{"formula": "GaAuMg", "sg": "P31m", "xc": "MS2", "density of states within about 0.4 eV of the Fermi level [states/eV per atom]": 0.294}
{"formula": "MoW2S6", "sg": "Cm", "xc": "PBE+D3(BJ)", "calculated band gap [eV]": 0.85}
{"formula": "Cu3AuMg2", "sg": "R-3m", "case": "point defect V_Cu^{0}, biaxially strained by -0.75% in the (0001) plane ({111} in cubic notation), cell of 24 atoms, elemental reference states", "xc": "DFT-PBE", "formation energy [eV]": 0.71}
{"formula": "Ta2AsP", "sg": "P-6m2", "xc": "DFT-PBE", "elastic constant C33 [GPa]": 387.3, "elastic constant C44 [GPa]": 186.9}
{"formula": "anatase HfO2", "case": "(001) face, thickness t = 10.6 Å", "xc": "DFT-r2SCAN", "ionization potential [eV]": 6.15}
{"formula": "Si5C3Ge2", "sg": "Cm", "case": "neutral Si vacancy (site 5 of 5), 30-atom cell, from the pure elements", "xc": "DFT-PBE", "formation energy [eV]": -0.10}
{"formula": "β-PtI2", "sg": "P21/c", "case": "(001) face, thickness t = 10.0 Å", "xc": "DFT (LDA)", "electron affinity [eV]": 5.24}
{"formula": "YCo2B2", "sg": "I4/mmm", "case": "(101) surface, 6.6 Å film", "xc": "DFT-PBE", "mean distance to the nearest neighbour [Å]": 2.106, "distance between the film's outermost nuclei [Å]": 5.252, "shortest distance between two atoms [Å]": 1.894}
{"formula": "Cd2MgSeTe2", "sg": "P3m1", "case": "(11-20) face, thickness t = 4.5 Å", "xc": "HSE06@PBE", "ionization potential [eV]": 6.15}
{"formula": "CrTiSb2", "sg": "P-3m1", "xc": "DFT-PBEsol", "elastic Debye temperature [K]": 330.8}
{"formula": "CsCl-type SiRu", "sg": "Pm-3m", "expt.": "SiRu (phase not stated): formation enthalpy = -67 kJ/mol (298 K)", "xc": "DFT-r2SCAN", "formation energy [eV/atom]": -0.65}
{"formula": "Pd2LaSb2", "sg": "P4/nmm", "xc": "LAK", "density of states within about 0.4 eV of the Fermi level [states/eV per atom]": 0.360}
{"formula": "HfZrTiGeO8", "sg": "I-4", "xc": "MACE-MPA-0+D3(BJ) (machine-learned potential)", "formation energy [eV/atom]": -3.13}
{"formula": "C", "sg": "Fd-3m", "case": "P substituting for C, 1 in 32", "xc": "DFT-r2SCAN", "lattice constant a [Å]": 3.613, "mean distance from the doped site to its 4 nearest neighbours [Å]": 1.716, "change in volume per atom [%]": 4.806}
{"formula": "Zr2N", "sg": "P42/mnm", "case": "(100) face, thickness t = 5.4 Å", "xc": "DFT (LDA)", "work function [eV]": 2.83}
{"formula": "Sn2SiGe3", "sg": "Cm", "case": "(010) face, hydrogen-terminated film, 4.2 Å thick", "xc": "DFT-PBEsol", "ionization potential [eV]": 4.92}
{"formula": "Mg2SiO4", "sg": "Fd-3m", "case": "point defect Al_Si, sublattice concentration 1/8", "xc": "DFT-PBE", "net spin moment of the cell [μB]": 1, "largest spin moment on one atom [μB]": 0.076}
{"formula": "M'-YTaO4", "sg": "P2/c", "expt.": "band gap = 5.1 eV (powder, absorption edge and luminescence excitation)", "xc": "B3LYP", "calculated widest gap near the Fermi level [eV]": 5.933, "calculated gap between filled and empty levels [eV]": 5.933}
{"formula": "LiAgCl2", "sg": "R-3m", "case": "(10-10) face, thickness t = 6.5 Å", "xc": "DFT-r2SCAN", "remark": "doubtful: it includes the strain energy of another functional's geometry", "surface energy [J/m2]": 0.36}
{"formula": "D019 AlZr3", "case": "(0001) face, thickness t = 7.5 Å", "xc": "rSCAN", "density of states within about 0.2 eV of the Fermi level [states/eV per atom]": 1.651}
{"formula": "SnGe5N8", "sg": "R-3m", "case": "C substituting for N (next to 4 Ge), 1 in 16", "xc": "PBE+rVV10L", "remark": "doubtful", "net spin moment of the cell [μB]": 0.380, "largest spin moment on one atom [μB]": 0.109}
{"formula": "B27 TiSi", "case": "(100) face, thickness t = 6.5 Å", "xc": "BLYP", "remark": "doubtful", "density of states within about 0.2 eV of the Fermi level [states/eV per atom]": 0.640}
{"formula": "ordered Cd0.5Zn0.5Se", "sg": "P3m1", "case": "(11-20) face, thickness t = 6.3 Å", "xc": "DFT-PBEsol", "electron affinity [eV]": 4.07}
{"formula": "CSi7", "sg": "Amm2", "case": "point defect As_C, sublattice concentration 1/4", "xc": "DFT-PBEsol", "lattice constant a [Å]": 3.717, "lattice constant b [Å]": 7.416, "lattice constant c [Å]": 10.44, "mean distance from the doped site to its 4 nearest neighbours [Å]": 2.491, "change in volume per atom [%]": 3.944}